Calculated properties

Within PET-OMat-S (machine-learned potential), the (001) face of orthorhombic BaIrAs2 [Cmcm] (11.3 Å thick layer) is found to have a surface energy of 0.53 J/m².
Within HSE06+D3(BJ), an ultrathin sheet of trigonal Nb2CSTe [P3m1] (1 monolayer) is found to have a calculated band gap of 0.00 eV.
The (001) surface of CrAu8Ag2 [P-1] (7.6 Å film) was studied in DFT (PBEsol) (remark: not the ground state), where its net magnetic moment equals 0.37 μB per atom.
The (110) face of monoclinic La2AgP2O [C2/m] (12.1 Å thick layer) was studied in hybrid DFT (HSE06), where its mean distance to the nearest neighbour equals 2.369 Å, its distance between the film's outermost nuclei equals 11.05 Å and its shortest distance between two atoms equals 2.186 Å.
Within hybrid DFT (HSE06), the (100) face of monoclinic TiRuO3 [P2_1/m] (10.4 Å thick layer) is found to have an ionization potential of 5.79 eV.
Within hybrid DFT (HSE06), the (11-20) face of rhombohedral Sc2N [R-3m] (8.0 Å thick layer) is found to have a calculated band gap of 0.00 eV.
cubic Ag3AuIn4Sn4 [P-43m] was studied in DFT (PBEsol), where its formation energy equals -0.08 eV per atom.
Within DFT (r2SCAN), substitutional Ti on the vanadium site (Ti_V) (site 2 of 2) in tetragonal V3Mo5 [P4/mmm] (with 8.33% titanium) is found to have a density of states within about 0.4 eV of the Fermi level of 0.641 states/eV per atom.
Within DFT (r2SCAN), monoclinic VCo2Ni3 [Cm] (remark: doubtful) is found to have a net magnetic moment of 0.48 μB per atom.
Within DFT (r2SCAN), the (010) face of orthorhombic PuNiC2 [Amm2] (4.5 Å thick layer) is found to have a density of states within about 0.2 eV of the Fermi level of 0.738 states/eV per atom, a spin polarisation near the Fermi level of 76.08 % and a largest spin moment on one atom of 5.119 μB.
Within hybrid DFT (HSE06), substitutional Li on the Hg site (LiHg) in trigonal HgZn2SSe2 [P3m1] (sublattice concentration 1/4) is found to have a calculated gap between filled and empty levels of 0.000 eV.
Within DFT (r2SCAN), W substituting for V in MgVO3 [Cmcm] (1 in 8) (remark: doubtful: the result may have an error that comes from the set-up or the analysis) is found to have a calculated widest gap near the Fermi level of 1.096 eV.
Within MS-B86bl, trigonal TaNbC [P3m1] (remark: doubtful: it includes the strain energy of another functional's geometry) is found to have a formation energy of -0.58 eV per atom.
Substitutional Au on the Cu site (AuCu) in tetragonal HgBa2CuO4 [P4/mmm] (sublattice concentration 1/4) was studied in r2SCAN+rVV10 (remark: doubtful: it includes the strain energy of another functional's geometry), where its substitution energy equals 1.85 eV.
The (010) surface of Rh4NiZn [C2/m] (11.8 Å film) was studied in PET-OMat-S (machine-learned potential), where its surface energy equals 2.33 J/m².
Substitutional Se on the P site (SeP) in monoclinic YPt3P [Pm] (sublattice concentration 1/6) was studied in hybrid DFT (HSE06), where its substitution energy equals 1.86 eV.
Within BEEF-vdW, Sr substituting for K in Rb3KCu2P2 [Pm] (1 in 6) is found to have a calculated widest gap near the Fermi level of 1.133 eV and a calculated gap between filled and empty levels of 0.000 eV.
Within r2SCAN+rVV10, the (001) face of orthorhombic NbRhNi2 [Pmmn] (13.8 Å thick layer) is found to have a surface energy of 3.03 J/m².
Within DFT (r2SCAN), orthorhombic Al5AsSe4 [Immm] is found to have a volume of 19.6 Å³ per atom.
Substitutional Mn on the Sn site (MnSn) (site 1 of 2) in tetragonal ordered Sn0.5Ge0.5 [P-4m2] (sublattice concentration 1/16) was studied in DFT (PBEsol), where its substitution energy equals 1.56 eV.
A (100) film of SrPd4Si4 (about 8 Å thick (on the ordered crystal's own axes)) was studied in DFT (PBEsol), where its work function equals 4.23 eV.
orthorhombic Cu2O3 [Fdd2] was studied in r2SCAN+D3(BJ) (remark: doubtful: it relaxed to a cell whose proportions differ from the given one's by over 8%), where its formation energy equals -0.55 eV per atom.
Substitutional In on the Au site (InAu) in tetragonal AuAg3 [I4/mmm] (sublattice concentration 1/8) was studied in hybrid DFT (HSE06) (remark: doubtful), where its substitution energy equals -0.24 eV.
Within DFT (PBEsol), hexagonal MnNi3 [P6_3/mmc] is found to have a volume of 10.8 Å³ per atom. Measurements on MnNi3 (Pm-3m) find a volume of 11.60 Å³/atom (diffraction).
triclinic NaMoO2 [P-1] was studied in DFT (PBEsol), where its density of states within about 0.4 eV of the Fermi level equals 0.017 states/eV per atom.
rhombohedral Ba6Ni5O15 [R32] was studied in DFT (r2SCAN), where its formation energy equals -2.05 eV per atom.
Within DFT (r2SCAN), VCo3Ga2 [P4/mmm] is found to have a formation energy of -0.14 eV per atom.
The (100) face of monoclinic La3IrPt2 [C2/m] (6.9 Å thick layer) was studied in DFT (r2SCAN), where its surface energy equals 1.04 J/m².
CaCuSb [P63/mmc] was studied in DFT (r2SCAN), where its lattice constant a equals 4.432 Å and its lattice constant c equals 8.238 Å. As measured, it has a = 4.44, c = 8.14 Å (single crystal, single-crystal X-ray photographs).
The (110) surface of Li4UO5 [I4/m] (9.5 Å film) was studied in hybrid DFT (HSE06), where its calculated smallest direct gap equals 4.249 eV.
The (100) surface of TiPt8 [I4/mmm] (8.3 Å film) was studied in DFT (PBEsol), where its surface energy equals 2.53 J/m².
Within hybrid DFT (HSE06), the (10-10) face of rhombohedral AgTlO2 [R-3m] (9.9 Å thick layer) is found to have a work function of 6.07 eV.